Calculated properties

Formula	Symmetry	System	experiment	Method	Remark	Result
Sr2CrNbO6	#12	-	-	WC	not the ground state	largest spin moment on one atom 2.623 μB
CuInTe2	I-42d	-1% uniaxial strain along [100]	unstrained CuInTe2 (chalcopyrite, I-42d): density = 6.1 g/cm³; unstrained CuInTe2 (tetragonal, I-42d): a = 6.179, c = 12.36 Å	r2SCAN meta-GGA	-	lattice constant c 12.53 Å; density 5.951 g/cm³; mean distance to the nearest neighbour 2.643 Å; shortest distance from Cu to its first shell of neighbours 2.583 Å; longest distance from Cu to its first shell of neighbours 2.583 Å; mean transverse strain 0.378 %
BaTiF6	#166	-	-	HSE06 hybrid DFT	-	computed band gap 6.71 eV
Ba4SbSe2Br	#139	-	-	PET-OMAD-S (machine-learned potential)	-	elastic constant C44 10.21 GPa; Poisson's ratio (Hill average) 0.267; longitudinal speed of sound in a polycrystal 3.273 km/s; transverse speed of sound in a polycrystal 1.846 km/s; elastic Debye temperature 182.3 K
MgIn2ZrN4	#121	-	-	r2SCAN+D3(BJ)-ATM	without LO-TO splitting	highest zone-center phonon 694 cm⁻¹
θ-MnN	-	-	a = 2.994, c = 4.175 Å (synchrotron powder X-ray diffraction)	r2SCAN meta-GGA	-	lattice constant a 2.976 Å; lattice constant c 4.145 Å; density 6.236 g/cm³; mean distance to the nearest neighbour 2.073 Å; shortest distance from Mn to its first shell of neighbours 2.073 Å; longest distance from Mn to its first shell of neighbours 2.105 Å
ScPt5Al2	#139	using the YPt5Al2 cell parameters	-	HSE06 hybrid DFT	-	density of states within about 0.2 eV of the Fermi level 0.159 states/eV per atom
scheelite-type CaMoO4	I41/a	-1% biaxial strain in the (001) plane	unstrained CaMoO4 (I41/a): volume = 12.98 Å³/atom (diffraction)	optB86b-vdW+U	-	volume 12.8 Å³ per atom
Ga2Al3Sb5	#160	4 GPa	-	HSE06 hybrid DFT	-	computed smallest direct gap 1.497 eV
Hf3Ru6InGa2	#71	-	-	HSE06 hybrid DFT	-	computed band gap 0.00 eV
AgCuGa2Te3S	#8	under biaxial strain of +1.5% in the (001) plane	-	r2SCAN meta-GGA	without LO-TO splitting	highest zone-center phonon 294 cm⁻¹
NbGaF6	P312	-	-	rMS-RPBEl	-	formation energy -2.61 eV per atom
B2 IrAl	-	-	a = 2.985 Å (B2), density = 13.709 g/cm³ (X-ray)	r2SCAN meta-GGA	-	lattice constant a 2.993 Å; density 13.58 g/cm³; mean distance to the nearest neighbour 2.592 Å
tetragonal ZnP2	-	[001] axis strained uniaxially by -0.75%	unstrained ZnP2 (P41212): volume = 19.99 Å³/atom (diffraction)	DFT (PBEsol)	-	volume 19.3 Å³ per atom
Hg4STe3	#12	-	-	mBEEF	-	density of states within about 0.2 eV of the Fermi level 0.485 states/eV per atom
TiTaWPt	P4mm	-	-	vdW-DF2	-	volume 17.6 Å³ per atom